First-principles data

Co2PtSnGe in Amm2, at 6 GPa
functional: DFT (PBEsol)
average volume per atom: 15.9 A^3/atom

W5Si3 in I4/mcm, at 12 GPa
functional: HSE06 hybrid DFT
average volume per atom: 13.7 A^3/atom

tetragonal Ir₃Ag₂Cu₂ in I4mm
functional: r2SCAN meta-GGA
average volume per atom: 14.4 A^3/atom

cubic CuHf in Pm3̄m
functional: PET-OMat-S (machine-learned potential)
average volume per atom: 16.9 A^3/atom

Ga5Al3TeSe7 in P3m1, at 1.5 GPa
functional: rev-vdW-DF2
average volume per atom: 24.5 A^3/atom

monoclinic Ni₃Ag₇ in C2/m
functional: r2SCAN meta-GGA
average volume per atom: 15.2 A^3/atom

orthorhombic Ga₂AlAs₃ in Cmc2₁, -1.5% uniaxial strain parallel to [100]
functional: r2SCAN meta-GGA
average volume per atom: 22.6 A^3/atom

monoclinic ScGaAl₂N₄ in Pm, Pm ordering, 62% unlike pairs
functional: r2SCAN meta-GGA
average volume per atom: 11.6 A^3/atom

rocksalt zinc monoselenide, under 8 GPa
functional: rSCAN
average volume per atom: 17.3 A^3/atom
expt.: ZnSe (F-43m) at ambient pressure: volume 22.55 Å³/atom (diffraction)

monoclinic dilead trioxide in P2₁/c
functional: HSE06 hybrid DFT
average volume per atom: 15.6 A^3/atom
expt.: volume 15.28 Å³/atom (diffraction)

vacancy-ordered double perovskite rubidium hexabromotellurate(IV)
functional: PET-OMAD-S (machine-learned potential)
average volume per atom: 34.3 A^3/atom

trigonal MoRuIrO₆ in P3m1, under biaxial strain of -2.4% in the (0001) plane
functional: DFT (PBEsol)
average volume per atom: 9.4 A^3/atom

tetragonal NpPd₂Si₂ in I4/mmm
functional: DFT (PBEsol)
average volume per atom: 16.4 A^3/atom

Mn4TaNbO9 in P3c1
functional: r2SCAN meta-GGA
average volume per atom: 11.7 A^3/atom

orthorhombic Ti₂CoRuGe₂ in Pmc2₁
functional: DFT-LDA
average volume per atom: 13.9 A^3/atom

orthorhombic Nb₃W₆Ta₂Mo in Immm, under 4.5 GPa
functional: PET-MAD-S 1.6 (machine-learned potential)
average volume per atom: 16.3 A^3/atom